{"compound": "Bi3SbSe6", "space_group": "R3m", "method": "optB88-vdW", "lowest zone-centre optic mode frequency (negative when imaginary) [cm⁻¹]": 18.65}
{"compound": "RhMgAgH₆", "space_group": "F-43m, No. 216", "method": "DFT (PBEsol)", "electron band mass [mₑ]": 0.59}
{"compound": "BaCoS2O8", "space_group": "C2/m", "method": "DFT (PBEsol)", "remark": "doubtful: the cells may differ in a second way, such as a distortion that only some of them made, so their differences needn't come from the stated change; without LO-TO splitting", "highest optical phonon frequency at Γ [cm⁻¹]": 1210}
{"compound": "NbCo2B4", "space_group": "Immm", "method": "DFT (PBEsol)", "Debye temperature ΘD from the average sound velocity [K]": 866.4}
{"compound": "In₇P₂As₃Sb₂", "space_group": "R3m, No. 160", "system": "-2.25% [1-100] uniaxial strain", "method": "r2SCAN meta-GGA", "remark": "without LO-TO splitting", "highest optical phonon frequency at Γ [cm⁻¹]": 316}
{"compound": "Co₄YMg", "space_group": "F-43m, No. 216", "method": "DFT-LDA", "remark": "doubtful", "volume [A^3/atom]": 13.0}
{"compound": "RhAlF₆", "space_group": "R-3, No. 148", "method": "DFT-LDA", "volume [A^3/atom]": 10.5}
{"compound": "SrC₂-II", "space_group": "C2/c, No. 15", "method": "r2SCAN meta-GGA", "Voigt–Reuss–Hill shear modulus [GPa]": 16.19, "Young's modulus E in the Hill approximation [GPa]": 43.69, "Poisson's ratio (Voigt–Reuss–Hill average)": 0.349, "polycrystalline longitudinal elastic wave velocity vl [km s⁻¹]": 4.672, "polycrystalline shear wave velocity [km s⁻¹]": 2.249}
{"compound": "corundum-type Ga₂O₃", "system": "+4.5% [1-100] uniaxial strain, lateral dimensions fixed", "method": "PET-OMat-S (machine-learned potential)", "energy relative to the unstrained structure [meV per atom]": 19.90, "applied uniaxial stress (σ > 0 for tension) [GPa]": 13.18}
{"compound": "Cu₅Co₄", "space_group": "I4/mmm, No. 139", "method": "r2SCAN meta-GGA", "remark": "doubtful: the cell isn't fully relaxed", "volume [A^3/atom]": 11.2}
{"compound": "MnAgO₂", "space_group": "C2/m, No. 12", "system": "+2% (100) biaxial strain, out-of-plane dimension fixed", "method": "HISS", "remark": "not the ground state", "calculated electronic band gap [eV]": 2.69, "measured": "unstrained MnAgO2 (C2/m): band gap 1.43 eV (powder, indirect optical transition)"}
{"compound": "LiZrIrSn", "space_group": "F-43m", "method": "PET-OMAD-S (machine-learned potential)", "E_f [eV atom⁻¹]": -0.75}